Simulation summary

Calculations on ordered Ga₀.₂₅Al₀.₇₅As (space group #38) (under biaxial strain of +2.4% in the (100) plane) with GFN1-xTB (tight binding) yield a frequency of the lowest Γ-point optical mode (negative values denote imaginary frequencies) of 44.04 cm⁻¹.
With vdW-DF2, we obtain for rhombohedral BiAlO₃ (space group #161) (uniaxial [0001] strain of +2.4%) an electron effective mass of 0.42 m₀.
With DFT-HSE06, we obtain for TiSi₂O₆ (space group #5) (under biaxial strain of +1% in the (100) plane) a calculated minimum direct energy gap of 6.072 eV.
Calculations on ordered W₀.₇₅Mo₀.₂₅S₀.₅Se₁.₅ (space group #6) (uniaxial [010] strain of +3%) with PET-MAD-S 1.6+D3(BJ) (machine-learned potential) yield an atomic volume of 20.5 Å³/atom.
In experiments on Si3N4 (P31c), the optical gap is 5.6 eV (powder, diffuse reflectance edge). With RPBE+D3, we obtain for alpha-silicon nitride a calculated minimum direct energy gap of 4.800 eV.
With DFT-PBEsol, we obtain for SnSi₂ (space group #156) a ρ of 3.951 g cm⁻³, an average nearest-neighbor distance of 2.440 Å, a lattice parameter a of 4.104 Å, a unit-cell parameter c of 20.15 Å and a mean distance d_avg of the 4 nearest atoms from the Sn site of 2.586 Å.
With PET-OMAD-S (machine-learned potential), we obtain for In4Al2P3Sb2As (space group Cm) an atomic volume of 26.6 Å³/atom.
With DFT (LDA), we obtain for NaLiTa2S6 (space group R32) (remark: doubtful: it includes the strain energy of another functional's geometry) an E_f of -1.06 eV/atom.
Calculations on Y₂Bi₂PCl (space group #156) with PBE+D3(BJ) yield a near-Fermi-level density of states (DOS, window half-width ≈ 0.4 eV) of 0.629 states/eV per atom.
As measured, MgTiO3 (R-3) at ambient pressure has a band gap of 3.7 eV (298 K). With SCAN, we obtain for MgTiO3 (space group P4mm) (at 10 GPa) a calculated minimum direct energy gap of 3.674 eV.
With PBE+U+D3(BJ), we obtain for β-Cu2P2O7 (space group C2/m) (+1% biaxial strain in the (100) plane) (remark: not the ground state) a maximum site-projected spin moment of 0.762 μ_B.
With MACE-MPA-0 (machine-learned potential), we obtain for Th₂Pd (space group #140) a bulk modulus B_0 of 81 GPa.
With PBE0, we obtain for Cu2InGaO4 (space group P-6m2) (+0.75% uniaxial strain along [0001]) a calculated bandgap energy of 2.34 eV.
Calculations on TiMoSi₂ (space group #25) with DFT-PBEsol yield a ρ of 5.806 g cm⁻³, an average nearest-neighbor distance of 2.601 Å, a lattice parameter a of 3.067 Å, a b of 3.999 Å, a unit-cell parameter c of 4.663 Å and a mean distance d_avg of the 12 nearest atoms from the Mo site of 2.741 Å.
In experiments on unstrained MnNi3 (ordered fcc, Pm-3m), the band gap is 0 eV (metallic, no gap). Calculations on L12 MnNi₃ (space group #221) (uniaxial [111] strain of +2%) with DFT-PBE yield a calculated bandgap energy of 0.00 eV.
Calculations on Mn₃Ni₃SbP₂ (space group #174) (lattice fixed to that of Mn₃Ni₃AsP₂) with DFT (LDA) yield a total magnetic moment per atom of 0.78 Bohr magnetons per atom.
In experiments on unstrained HfGeO4 (I41/a), the volume is 10.34 Å³/atom (diffraction). With DFT-PBEsol, we obtain for hafnium germanate (space group #65) (under biaxial strain of -2.4% in the (010) plane) an atomic volume of 10.5 Å³/atom.
With DFT-PBE, we obtain for VCo₈Ni₃Ga₄ (space group #166) a calculated k-mesh bandgap (can be wider than the actual bandgap, values under 0.1 eV given as 0) of 0.00 eV.
Calculations on a 2D sheet of SnPt₂S₆ with HSE06@PBE yield a conduction band minimum below the vacuum level of 4.23 eV.
Calculations on BaSi6N8 (space group Imm2) (-0.5% biaxial strain in the (100) plane) with DFT-PBE yield a harmonic mean of the directional hole effective masses of 1.803 m₀, a total energy per atom referenced to zero strain of 0.731 meV per atom and a mean in-plane stress σ_∥ (positive = tensile) of -1.789 GPa.
With PET-MAD-S 1.6 (machine-learned potential), we obtain for YIn₂N₃ (space group #164) (lattice fixed to that of YSc₂N₃) a second-order elastic constant C44 of 104.3 GPa, a Poisson's ratio (Hill) of 0.284, a speed of sound (longitudinal, polycrystalline) of 7.000 km/s, an aggregate shear-wave velocity V_S of 3.845 km/s and a θ_D from elastic constants of 551.5 K.
With DFT-PBE, we obtain for Ti₃Ru₅RhAl₃ (space group #99) (uniaxial [100] strain of +1.5%) a unit-cell parameter c of 18.05 Å, a ρ of 8.099 g cm⁻³, an average nearest-neighbor distance of 2.615 Å, a shortest Ti nearest-neighbour distance of 2.592 Å, a longest Ti–X distance (X = first-shell neighbor) of 3.117 Å and an average Poisson strain of -0.386 %.
With rSCAN, we obtain for TlAlH₄ (space group #119) a calculated bandgap energy of 2.71 eV.
With DFT-PBE, we obtain for Cd₂SnMgO₄ (space group #25) (under biaxial strain of -0.8% in the (001) plane) a lattice parameter a of 3.549 Å, a b of 7.409 Å, a unit-cell parameter c of 4.974 Å, a ρ of 5.482 g cm⁻³, an average nearest-neighbor distance of 2.086 Å and a shortest Sn nearest-neighbour distance of 2.183 Å.